According to DFT (PBEsol), tetragonal Sc6CoNi3Zn2 (I4mm, no. 107) (biaxial ε∥ = -0.8%, (001) plane) (remark: without LO-TO splitting) has a highest-frequency Γ mode without LO–TO splitting of 277 1/cm.
According to SCAN, B2 RhIn has a density of electronic states g(E) within roughly 0.2 eV on either side of the Fermi level of 0.586 states/eV per atom and an average electron speed at the Fermi level of 4.090 10⁵ m/s.
At the r2SCAN meta-GGA level, Ti2AgAl3 (Cmmm) shows an average volume per atom of 16 Å³ per atom.
At the r2SCAN+SOC level, tetragonal Ca3BN3 (P4/mmm, no. 123) shows a ΔEf of -1.3 eV/atom.
According to DFT (PBEsol), orthorhombic Al4AsSb3 (Pmm2, no. 25) has an electron effective mass m* of 0.16 m₀.
According to DFT (PBEsol), CaYPd2 (P4/mmm) has a density of electronic states g(E) within roughly 0.2 eV on either side of the Fermi level of 0.484 states/eV per atom, an average electron speed at the Fermi level of 5.954 10⁵ m/s, a modulus of rigidity (Hill average) of 30.78 GPa, a Hill-averaged Young's modulus of 80.60 GPa, an elastic stiffness c11 of 113.9 GPa and an elastic stiffness c12 of 54.25 GPa.
According to HSE06 hybrid DFT, YOsH6 (R-3m) has a computed bandgap energy of 0.0 eV.
According to r2SCAN+SOC, tetragonal Mg2Hf3Cu (P4/mmm, no. 123) (remark: doubtful: it includes the strain energy of another functional's geometry) has a ΔEf of 0.1 eV/atom.
According to r2SCAN meta-GGA, B7N6As (R3m) has a density of electronic states g(E) within roughly 0.4 eV on either side of the Fermi level of 0.055 states/eV per atom.
At the PET-OMAD-S (machine-learned potential) level, rhombohedral PtGe (R-3m, no. 166) shows a ΔEf of -0.4 eV/atom. Experiment gives PtGe (Pnma) a formation enthalpy of -90.79 kJ/mol, or -0.4705 eV/atom (direct synthesis calorimetry).
According to WC, cubic LaPt3 (Pm-3m, no. 221) has an average volume per atom of 18 Å³ per atom. In experiments on it, the volume is 16.91 Å³/atom (diffraction).
According to DFT-LDA, tetragonal Rb4KAgTe2H2 (I4/mmm, no. 139) has a ΔEf of -0.6 eV/atom.